First-principles data

r2SCANh run on LiTiOF₃ [#4] finished: calculated energy band gap = 4.28 eV
HSE run on Cu2ZnSiSe2S2 [C2] finished: calculated energy band gap = 2.06 eV
HSE run on potassium iodide (KI) [#194] finished: calculated energy band gap = 4.85 eV; vs measured: KI (rock salt, Fm-3m): band gap 6.34 eV (mostly low-temperature values)
G0W0 with spin-orbit coupling run on Be₂GeO₄ [#122] finished: calculated energy band gap = 7.19 eV
r2SCAN+rVV10 run on TiTaO₄ [#65] finished: calculated energy band gap = 0.00 eV
HSE run on RbCu₃O₂ [#12] finished: calculated energy band gap = 2.35 eV
HSE run on CuInSeS [#24] finished: calculated energy band gap = 0.98 eV; vs measured: CuInSeS (alloy, I-42d): band gap 1.2 eV
HSE06+D3 run on SrBiO₂Br [#62] finished: calculated energy band gap = 4.44 eV
r²SCAN run on Cs₃CuSiTe₄ [#14] finished: calculated energy band gap = 0.34 eV
HSE run on ZnSi₂S [#160] finished: calculated energy band gap = 1.79 eV
HSE run on HfGeBr₄Cl₂ [#1] finished: calculated energy band gap = 3.93 eV
HSE run on Ca₂AlTaN₄ [#82] finished: calculated energy band gap = 4.33 eV